Computed values

Q: What does r²SCAN give for Ag2In2GeSe6 [Cc]?
A: The unit-cell parameter a is 12.887 Å, the lattice parameter b is 7.596 Å, the unit-cell parameter c is 12.815 Å and the beta is 109.43 degrees.
As measured, it has a = 12.692, b = 7.492, c = 12.644 Å (on the paper's own axes).

Q: What does HSE give for c-Zr3N4 [I-43d]?
A: The unit-cell parameter a is 6.737 Å.
As measured, it has a = 6.74 Å (cubic (c-Zr3N4)).